With DD-r²SCANH with spin-orbit coupling, we obtain for orthorhombic diantimony trioxide (Pccn) a calculated energy band gap of 3.9 eV. In experiments on it, the band gap is 3.32 eV (powder, UV-Vis diffuse reflectance).
Calculations on CoNiSi2 (P21/m) with r²SCAN yield an energy above the convex hull of competing phases of 30 meV/atom and a density of states at the Fermi level of 0.33 per eV per atom.
Calculations on ScAg3Hg2 (C2/m) with r²SCAN yield a magnetic moment per atom of 0.0 μB/atom.
Calculations on LuMo(PO4)3(001) (P21/c) with r²SCAN yield an ionisation energy of 7.7 eV.
Calculations on ScMo3 (Fm-3m) with r²SCAN yield a bulk modulus B of 192 GPa.
With r²SCAN, we obtain for Mg2PtGa3 (Cmcm) a ΔHf of -0.4 eV/atom.
With r²SCAN, we obtain for Cu2SeS (R3m) a magnetic moment per atom of 0.0 μB/atom.
With the study of a defect (r²SCAN+rVV10, against HSE06's band edges), we obtain for interstitial H in Ca2SnTe3 (P-3m1) a defect formation energy at mid-gap under the most favorable growth conditions of 1.58 eV.